Formula; Space group; Case; Method; Remark; Result; experiment
GaZn4Cu3; P-6m2, No. 187; -; linear response in r²SCAN; -; λep (r2SCAN) 0.28; -
M'-type TaYO4; -; -; DD-r²SCANH with spin-orbit coupling; -; energy by which the lowest direct gap exceeds the band gap with the DD-r2SCANH functional 0.42 eV; -
BaSi4O9; P321; -; Boltzmann equation in r²SCAN; -; "relative coherence contribution to the lattice thermal conductivity at 300 K (BTE, r2SCAN) 10.00 %; r2SCAN average phonon linewidth-to-frequency ratio at 300 K 0.8 %"; -
Sn6NiEr2; Cmmm, No. 65; -; r²SCAN; -; "theoretical density 8.60 g/cm³; formation energy with respect to competing phases -5 meV/atom; DOS at EF 0.31 per eV per atom"; -
RhNb5; Cmmm, No. 65; -; r²SCAN, from the optical spectrum; -; Drude plasma energy ħω_p 5.79 eV; -
hexagonal CrSi2; -; -; r²SCAN; -; "attenuation length at a wavelength of 30.4 nm from time-dependent DFT 78.2 nm; attenuation length at a wavelength of 58.4 nm from time-dependent DFT 14.1 nm; TD-DFT reflectivity R at λ = 30.4 nm 0.33 %; TD-DFT reflectivity R at λ = 58.4 nm 47.4 %"; -
Cd4SrLi; P-6m2, No. 187; -; r²SCAN; -; total magnetic moment per atom 0.0 Bohr magnetons per atom; -
Mg4La3Si4; Immm, No. 71; (110) facet; r²SCAN; -; surface energy per unit area 0.9 J/m²; -
Nb5In; Cmmm; -; r²SCAN; -; total magnetic moment per atom 0.0 Bohr magnetons per atom; -
V2TaC; I4/mmm, No. 139; spin-orbit: if heavy; Eliashberg theory (on r²SCAN's linear response, with PBEsol's spin-orbit correction); -; "superconducting transition temperature from isotropic Eliashberg theory 0.2 K; Tc (anisotropic Eliashberg, r2SCAN, any SOC correction included) 0.3 K; λe-ph 0.36; ω_log (r2SCAN, with any SOC correction) 25.7 meV; γ (r2SCAN, with SOC correction if any) 7.66 mJ/(mol K²); London magnetic penetration depth of the defect-free crystal (r2SCAN plus any SOC correction) 54 nm"; -
Dy2Cr2C3; C2/m; -; r²SCAN; 4f moments left out; "site magnetic moment (max.) 0.76 Bohr magnetons; saturation magnetic polarisation Js 0.00 T; absolute value of the spin polarization at EF 0.00 %; energy gain of the FM state over the most stable alternative spin configuration -8 meV per magnetic atom"; -
Nb6PbTe8; P-3, No. 147; -; r²SCAN; -; "shear modulus μ 45 GPa; Young's modulus 112 GPa"; -
Os2Mo3C; P4_132, No. 213; (100) facet; r²SCAN; -; E_vac − EF 4.5 eV; -
InHgCuTe3; C222_1, No. 20; -; HSE06; -; ΔHf -0.4 eV/atom; -
InNb5C2; Immm, No. 71; (001) facet; r²SCAN; -; surface energy per unit area 2.0 J/m²; -
Mo3Ba2O10; C2/m, No. 12; -; r²SCAN+U; -; cell volume per atom 14 Å3/atom; -
Ba2TeF2; P-3m1, No. 164; wavelength: 193, thickness: 2000, diameter: 80, bias: 5, gap: HSE06, bands: semilocal; a photodiode's simulation (drift-diffusion, with HSE06's gap and AMSET on r²SCAN's bands); -; "photodetector bandwidth 0.64 GHz; quantum efficiency under 193 nm illumination 100 %; bandwidth-efficiency product 0.64 GHz; J_sat 43.5 A/cm²"; -
CsTe2O6; R-3m, No. 166; (0001) facet; r²SCAN; -; surface energy per unit area 0.7 J/m²; -
CaMo2O4; I-4m2; -; r²SCANh; -; "theoretical Eg^dir 2.04 eV; theoretical density 5.88 g/cm³; formation energy with respect to competing phases 129 meV/atom"; -
Li2SiO3; Cmc2_1, No. 36; -; PBE0; -; theoretical energy band gap 7.9 eV; -
ilmenite-type VCuO3; R-3, No. 148; wavelength: 1000, thickness: 2500, diameter: 30, bias: 5, gap: HSE06, bands: semilocal; a photodiode's simulation (drift-diffusion, with HSE06's gap and AMSET on r²SCAN+U's bands); -; "quantum efficiency under 1000 nm illumination 0.00 %; bandwidth-efficiency product 0.00 GHz"; -
Sn2CdMgAs4; I-4, No. 82; temperature: 600; Boltzmann equation in r²SCAN; -; "Tr(κL)/3 at 600 K from DFT (r2SCAN) and the Boltzmann transport equation 3.76 W/mK; minimum over directions of the lattice thermal conductivity κl at 600 K from r2SCAN Boltzmann transport 3.69 W/mK; max/min LTC anisotropy at 600 K (DFT-r2SCAN + BTE) 1.03; average frequency-normalised phonon linewidth at 600 K (Boltzmann transport, r2SCAN) 2.37 %"; -
CdGeP2 chalcopyrite; -; -; r²SCAN; -; cell volume per atom 22 Å3/atom; volume = 22.15 Å³/atom (diffraction)
Ca2Cu; Pnma; -; optB86b-vdW; -; ΔHf -0.1 eV/atom; -
Cu3Sr2O4Cl2; I4/mmm, No. 139; -; r²SCAN with the gap of HSE06, with independent particles; -; "extinction coefficient k of the film at 193 nm 0.14; refractive index n of the film at 193 nm 1.82"; -
Sb8Se3S9; P-1, No. 2; -; r²SCAN+rVV10; -; total magnetic moment per atom 0.0 Bohr magnetons per atom; -
Ta2Ba2O7; Cmcm, No. 63; -; an optimally tuned hybrid (PBE-based, with a spin-orbit correction); -; theoretical band gap indirectness (E_dir − Eg) from the optimally tuned hybrid 0.00 eV; -
Sc2SeS2; Immm, No. 71; -; HSE06+D3; -; cell volume per atom 22 Å3/atom; -
ZnSc4; C2/m, No. 12; (010) facet; PBEsol; -; E_vac − EF 3.2 eV; -
Ca3BN3; P4/mmm, No. 123; -; HSE06; -; theoretical energy band gap 1.3 eV; -
TiGeO3; R-3, No. 148; -; strained cells' stresses (r²SCAN+U+rVV10); -; longitudinal modulus M passed to AMSET 88 GPa; -
CuTi2O2(PO4)2; P21/c; -; r²SCAN+U; -; cell volume per atom 12 Å3/atom; -